Computed values

PBE+D3 gives defect chalcopyrite CdAl2Te4 (space group I-4) (-2% uniaxial strain along [100]) a theoretical band gap of 1.8 eV.
DFT-PBEsol predicts that KLaHfTiO6 (space group F-43m) (at 2 GPa) (remark: doubtful) has a hole mass (harmonic mean over directions) of 1.268 m_e.
EAM (force field) gives monoclinic WMo2 (space group No. 12) (biaxially strained by +2% in the (001) plane, cell otherwise fixed) an energy relative to the unstrained cell of 25.55 meV/atom and a mean in-plane stress, positive in tension of 12.41 GPa.
As measured, InAs (F-43m) has a volume of 27.79 Å³/atom (diffraction). CHGNet 0.3.0 (machine-learned potential) predicts that InAs has a volume of 30 Å³/atom.
DFT-PBE predicts that Ba3PbF8 (space group Pm-3m) has a lowest optical phonon at the zone centre (negative if imaginary) of 62.62 cm⁻¹, a mean electronic relative permittivity of 2.555, a long-wavelength refractive index (mean over directions) of 1.598 and a birefringence (extraordinary less ordinary index) of 0.000.
PET-OMat-S (machine-learned potential) gives BaSr2Mn3O9 (space group P-3m1) (remark: not the ground state) a shear modulus (Hill average) of 81.59 GPa, a Young's modulus (Hill average) of 197.5 GPa, an elastic constant C11 of 230.9 GPa, an elastic constant C12 of 60.28 GPa, an elastic constant C13 of 50.65 GPa and an elastic constant C33 of 237.5 GPa.
DFT-r2SCAN predicts that monoclinic Ru2NbVN4 (space group No. 8) ((001) biaxial strain, ε = +1.2%) has a density of states within about 0.2 eV of the Fermi level of 0.506 states/eV per atom, an energy relative to the unstrained cell of 3.830 meV/atom and a mean in-plane stress, positive in tension of 5.020 GPa.
DFT-PBEsol gives Rb3CrF6 (space group I4/mmm) a largest spin moment on one atom of 2.702 μB.
GLLB-SC predicts that Pb2HfGeN4 (space group Cm) has an electron effective mass of 0.64 m_e.
rVV10 gives orthorhombic Sn2WMoS8 (space group No. 25) ((100) biaxial strain, ε = -4.5%) a volume of 20 Å³/atom.
DFT-PBE predicts that tetragonal Sr2HfNbO6 (space group No. 123) has a density of states within about 0.2 eV of the Fermi level of 0.247 states/eV per atom, a shear modulus (Hill average) of 86.30 GPa, a Young's modulus (Hill average) of 220.6 GPa, an elastic constant C11 of 340.8 GPa, an elastic constant C12 of 76.13 GPa and an elastic constant C13 of 82.55 GPa.
PBE0@PBE gives trigonal GeSi5C6 (space group No. 156) (at the lattice parameters of PbSi5C6) a theoretical band gap of 3.2 eV.